Simulation summary

hexagonal graphite (C) | revPBE (remark: it relaxed far from the starting structure) | average volume per atom 14.7 Å^3/atom [experiment: volume 8.82 Å³/atom (diffraction)]
weissbergite (TlSbS<sub>2</sub>) | DFT-LDA | average volume per atom 24.5 Å^3/atom [experiment: volume 26.66 Å³/atom (diffraction)]
Ca<sub>5</sub>(BO<sub>3</sub>)<sub>3</sub>F (Cm, No. 8) | HSEsol | average volume per atom 12.3 Å^3/atom [experiment: volume 12.59 Å³/atom (diffraction)]
cubic BaTiO3 (Pm-3m) | RPBE | average volume per atom 13.3 Å^3/atom [experiment: volume 13.61 Å³/atom (diffraction)]
YSAG (Y<sub>3</sub>Sc<sub>2</sub>Al<sub>3</sub>O<sub>12</sub>) | HSE | average volume per atom 11.7 Å^3/atom [experiment: volume 11.55 Å³/atom (diffraction)]
Cr2N (P-31m) | MS2 | average volume per atom 10.0 Å^3/atom [experiment: volume 9.97 Å³/atom (diffraction)]
FeGa<sub>3</sub> (P4<sub>2</sub>/mnm, No. 136) | B3LYP | average volume per atom 16.2 Å^3/atom [experiment: volume 16.12 Å³/atom (diffraction)]
Ba2ZnSi2O7 (C2/c) | r2SCAN+D4 | average volume per atom 14.8 Å^3/atom [experiment: volume 14.81 Å³/atom (293 K, diffraction)]
C14 ScFe<sub>2</sub> (P6<sub>3</sub>/mmc, No. 194) | AM05 | average volume per atom 13.3 Å^3/atom [experiment: ScFe2 (Fd-3m): volume 14.53 Å³/atom (diffraction)]
cotunnite-type BaI<sub>2</sub> | r²SCAN | average volume per atom 43.2 Å^3/atom [experiment: volume 42.18 Å³/atom (diffraction)]
LaNi (Cmcm) | LAK | average volume per atom 24.6 Å^3/atom
Ba<sub>4</sub>Ag<sub>3</sub>Ge<sub>20</sub> (Pm-3n, No. 223) | vdW-DF2 | average volume per atom 27.6 Å^3/atom [experiment: volume 23.59 Å³/atom (diffraction)]
NaCl-type BaSe | PBEsol, at 300 K with vibrations, on the crystal relaxed again in that | average volume per atom 35.5 Å^3/atom [experiment: volume 35.94 Å³/atom (diffraction)]
Li<sub>2</sub>In<sub>2</sub>GeS<sub>6</sub> (Cc, No. 9) | r2SCAN0 | average volume per atom 22.8 Å^3/atom [experiment: volume 22.29 Å³/atom (296 K, diffraction)]
zinc-blende ZnTe | r2SCAN+D4 | average volume per atom 28.2 Å^3/atom [experiment: volume 28.08 Å³/atom (diffraction)]
Pd3Pb (Pm-3m) | r2SCAN+rVV10 | average volume per atom 16.6 Å^3/atom [experiment: volume 16.16 Å³/atom (diffraction)]
LaRh (Cmcm, No. 63) | BEEF-vdW | average volume per atom 24.4 Å^3/atom
Pb<sub>7</sub>O<sub>4</sub>(BO<sub>3</sub>)Br<sub>3</sub> (C2/c, No. 15) | HSEsol | average volume per atom 20.9 Å^3/atom [experiment: volume 21.17 Å³/atom (293 K, diffraction)]
Fe4O5 (Cmcm) | r2SCAN0 | average volume per atom 9.8 Å^3/atom [experiment: volume 9.94 Å³/atom (diffraction)]
polydymite (Ni<sub>3</sub>S<sub>4</sub>) | optB86b-vdW | average volume per atom 14.8 Å^3/atom [experiment: volume 15.10 Å³/atom (diffraction)]
PtHg (P4/mmm, No. 123) | MS2 | average volume per atom 17.1 Å^3/atom [experiment: volume 16.88 Å³/atom (diffraction)]
Er2CdS4 (Fd-3m) | revPBE | average volume per atom 25.8 Å^3/atom [experiment: volume 24.42 Å³/atom (diffraction)]
rock-salt MgO | r²SCAN | average volume per atom 9.3 Å^3/atom [experiment: volume 9.44 Å³/atom (diffraction)]
rutile CrO<sub>2</sub> | MS2 | average volume per atom 9.4 Å^3/atom [experiment: volume 9.50 Å³/atom (diffraction)]
Ba<sub>2</sub>B<sub>6</sub>O<sub>9</sub>(OH)<sub>4</sub> (P2<sub>1</sub>, No. 4) | r²SCAN | average volume per atom 10.0 Å^3/atom [experiment: volume 9.86 Å³/atom (296 K, diffraction)]
InVO<sub>4</sub>-III | r²SCAN | average volume per atom 13.6 Å^3/atom [experiment: volume 13.53 Å³/atom (diffraction)]
beta-MgMoO<sub>4</sub> | r2SCAN+D4 | average volume per atom 13.3 Å^3/atom [experiment: volume 13.23 Å³/atom (293 K, diffraction)]
schreibersite (Fe<sub>3</sub>P) | r2SCAN+rVV10 | average volume per atom 11.2 Å^3/atom
lawrencite (FeCl<sub>2</sub>) (R-3m, No. 166) | MACE-MPA-0 (a learned potential that was trained on PBE), at its own relaxed structure and not DFT's | average volume per atom 23.8 Å^3/atom [experiment: volume 21.91 Å³/atom (diffraction)]
rock-salt LaS (Fm-3m, No. 225) | r²SCAN | average volume per atom 25.5 Å^3/atom [experiment: volume 24.24 Å³/atom (diffraction)]
Sr-åkermanite (Sr<sub>2</sub>MgSi<sub>2</sub>O<sub>7</sub>) | r2SCAN+D3 | average volume per atom 13.7 Å^3/atom [experiment: volume 13.81 Å³/atom (293 K, diffraction)]
klockmannite CuSe (P6<sub>3</sub>/mmc, No. 194) | r²SCAN | average volume per atom 19.9 Å^3/atom [experiment: volume 19.31 Å³/atom (diffraction)]